First-principles data

Au2CaSrZn (#44), uniaxial [001] strain of +1% | r2SCAN | longest distance from Sr to its first shell of neighbours: 3.927 Å | mean transverse strain: -0.250 %
FeNiPt2 (#123) | r2SCAN | lowest optical phonon at the zone centre (negative if imaginary): 102.0 cm⁻¹
HfTiO4 (Pmn21) | r2SCAN | formation energy: -3.5 eV per atom [expt.: HfTiO4 (orthorhombic alpha-PbO2 type, disordered, Pbcn): formation enthalpy = -2034 kJ/mol (powder, 298 K, oxide-melt solution calorimetry with tabulated oxide enthalpies)]
Ga2SSe2 (#8) | r2SCAN+D4 | volume: 26 Å³ per atom
AlAuCaSr (#38), using the SrCaAuZn cell parameters | HSE06 | density of states within about 0.2 eV of the Fermi level: 0.675 states/eV per atom | mean Fermi velocity: 4.994 10⁵ m/s
TlNaCdO2 (C2/m) | LDA | volume: 17 Å³ per atom
AgGa3Sc2 (#25), at a pressure of 16 GPa | BLYP | volume: 17 Å³ per atom
GeSiTa2 (#65) | PBEsol | bulk modulus: 184 GPa
Cs2Pd3Se4 (Fmmm) | PBEsol | formation energy: -0.7 eV per atom
CN2NbTi2 (#44) | HSE06 | volume: 10 Å³ per atom
Ag3HfNaSe4 (#215) | r2SCAN | lowest optical phonon at the zone centre (negative if imaginary): 31.87 cm⁻¹ | mean electronic relative permittivity: 5.085 | long-wavelength refractive index (mean over directions): 2.255 | birefringence (extraordinary less ordinary index): 0.000
Ga2NP (#123), ε_biax = -2.4% in the (001) plane | PBEsol (remark: without LO-TO splitting) | highest zone-center phonon frequency: 396 cm⁻¹
Ag7Cu (Fm-3m) | MACE-MPA-0 (machine-learned potential) (remark: without LO-TO splitting) | highest zone-center phonon frequency: 165 cm⁻¹
Hf2ZrS4Se2 (Cm) | HSE06+D3 | mean distance from Hf to its 6 nearest neighbours: 2.575 Å | mean distance from Zr to its 6 nearest neighbours: 2.597 Å
CaLuNi2As2 (P-3m1) | PBEsol | elastic constant C33: 112.4 GPa | elastic constant C44: 44.92 GPa | Drude plasma energy (mean over directions): 3.602 eV | Drude plasma energy (in the basal plane): 4.368 eV | Drude plasma energy (along c): 0.883 eV | resistivity times mean free path, ρλ (mean over directions): 20.93 10⁻¹⁶ Ω m²
CaLa2TiO6 (R3), on the lattice of CaLa2HfO6 | r2SCAN (remark: without LO-TO splitting) | highest zone-center phonon frequency: 624 cm⁻¹